Computed values

BaSnS3 in Pnma by HSE06+D3 => V/N 23.4 A^3/atom
AgZn2AlTe4 in I-42m by r²SCAN => V/N 29.6 A^3/atom
MgZr3Zn4 in I4/mmm by r²SCAN => V/N 17.9 A^3/atom
VMo<sub>2</sub>O<sub>6</sub> in P4<sub>2</sub>/mnm by r2SCAN+U => V/N 11.0 A^3/atom
Nd<sub>2</sub>BC in C2/m by optB86b-vdW => V/N 21.2 A^3/atom
LaRhO3 in Pnma by r²SCAN => V/N 12.5 A^3/atom [experiment: volume = 12.43 Å³/atom (294 K, diffraction)]
Ca<sub>3</sub>Ag<sub>4</sub>Al<sub>5</sub>Si<sub>2</sub> in Immm by r²SCAN => V/N 19.6 A^3/atom
SrCaNb<sub>2</sub>O<sub>7</sub> in Cmcm by r²SCAN => V/N 13.8 A^3/atom
double perovskite Sr<sub>2</sub>InOsO<sub>6</sub> by HSE06 => V/N 13.1 A^3/atom
NdBO<sub>3</sub> in P-1 by r²SCAN => V/N 12.2 A^3/atom [experiment: volume = 12.10 Å³/atom (293 K, diffraction)]
Au<sub>2</sub>RhIn in P4/mmm by r²SCAN => V/N 17.0 A^3/atom
SrRh2 in Fd-3m by r²SCAN => V/N 19.0 A^3/atom
Mn6GeSi in P4/mmm by r²SCAN => V/N 12.4 A^3/atom
CsCl-type CaTl by r²SCAN => V/N 28.6 A^3/atom [experiment: volume = 28.47 Å³/atom (diffraction)]
TiPtAl in P6<sub>3</sub>/mmc by r²SCAN => V/N 15.3 A^3/atom
MgMnGe in P4/nmm by r²SCAN => V/N 17.5 A^3/atom [experiment: volume = 17.21 Å³/atom (diffraction)]
SrCaSi in Pnma by r2SCAN+rVV10 => V/N 29.9 A^3/atom [experiment: volume = 30.63 Å³/atom (diffraction)]
K<sub>2</sub>S<sub>2</sub>O<sub>7</sub> in C2/c by r²SCAN => V/N 14.9 A^3/atom [experiment: volume = 14.95 Å³/atom (diffraction)]
MnSc<sub>2</sub>O<sub>4</sub> in Fd-3m by r²SCAN => V/N 12.3 A^3/atom
Hf<sub>2</sub>NiGa<sub>3</sub> in Cm by r²SCAN => V/N 16.1 A^3/atom
YMoB<sub>4</sub> in P6/mmm, spin-unpolarized by r²SCAN => V/N 10.1 A^3/atom [experiment: YMoB4 (Pbam): volume = 10.51 Å³/atom (diffraction)]
Li<sub>2</sub>BaTe<sub>2</sub> in P-3m1 by r²SCAN => V/N 31.6 A^3/atom
Zr<sub>2</sub>GaN in P6<sub>3</sub>/mmc by r²SCAN => V/N 16.1 A^3/atom
CdVO<sub>3</sub> in Pnma by r2SCAN+U => V/N 13.4 A^3/atom [experiment: volume = 13.39 Å³/atom (diffraction)]